La3NTe (space group P63/mmc, No. 194) | r2SCAN+rVV10 | formation energy: -1.3 eV per atom
PdCu2Sn2 (space group I4/mmm, No. 139) | r2SCAN+rVV10 | formation energy: 0.0 eV per atom
NaZr4Cu2Si4P2Se2Cl (space group I4/mmm, No. 139) | r2SCAN+rVV10 | formation energy: -1.1 eV per atom
CaGa4O7 (space group P21/m) | r2SCAN | formation energy: -2.3 eV per atom
Y5Sn3 (space group P63/mcm) | r2SCAN | formation energy: -0.9 eV per atom [lab value: formation enthalpy = -582.4 kJ/mol (calorimetry)]
BaIr4Sb12 (space group Im-3, No. 204) | r2SCAN | formation energy: -0.5 eV per atom
NbNi (space group R-3m, No. 166) | r2SCAN | formation energy: -0.2 eV per atom [lab value: NbNi (phase not stated): formation enthalpy = -45.2 kJ/mol]
RhCdIn (space group Fddd, No. 70) | r2SCAN | formation energy: -0.3 eV per atom
Au2TiTe6 (space group P-3m1, No. 164) | r2SCAN+D4 | formation energy: -0.2 eV per atom
NH4Cu3W2S8 (space group R3m, No. 160) | HSE06+D3 | formation energy: -0.3 eV per atom
Ni2GaSb (space group Cmcm, No. 63) | r2SCAN | formation energy: -0.3 eV per atom
LiLa4Ni (space group F-43m, No. 216) | r2SCAN | formation energy: -0.1 eV per atom
TlZn2RhSe4 (space group P-3m1, No. 164) | HSE06 | formation energy: -0.7 eV per atom
LiAlSiO4 (space group P6422, No. 181) | r2SCAN | formation energy: -3.0 eV per atom [lab value: LiAlSiO4 (β-eucryptite): formation enthalpy = -2060 kJ/mol (single crystal, 298 K)]
P4O6 (space group Cmcm, No. 63) | r2SCAN | formation energy: -1.6 eV per atom [lab value: P4O6 (P21/m): formation enthalpy = -1640.1 kJ/mol, or -1.6998 eV/atom (298 K)]
Ba3La2GeS4 (space group Cm, No. 8) | r2SCAN | formation energy: -2.1 eV per atom
SnIr2Te2S (space group P21, No. 4) | r2SCAN+rVV10 | formation energy: -0.4 eV per atom
Ta2NiPt3 (space group Pmm2, No. 25) | r2SCAN | formation energy: -0.7 eV per atom
Ru3Ga2Al2 (space group I4/mmm, No. 139) | r2SCAN | formation energy: -0.6 eV per atom
CaZn3Al2 (space group P6/mmm, No. 191) | r2SCAN | formation energy: -0.2 eV per atom
Ni12Sb3As2 (space group P2/m) | r2SCAN+rVV10 | formation energy: -0.2 eV per atom
In3Ga3Al2As8 (space group I-43m, No. 217) | r2SCAN+rVV10 | formation energy: -0.4 eV per atom
CuHf3S6 (space group P31m) | PBEsol | formation energy: -1.4 eV per atom
LaCoN2 (space group P4/nmm, No. 129) | r2SCAN | formation energy: -0.7 eV per atom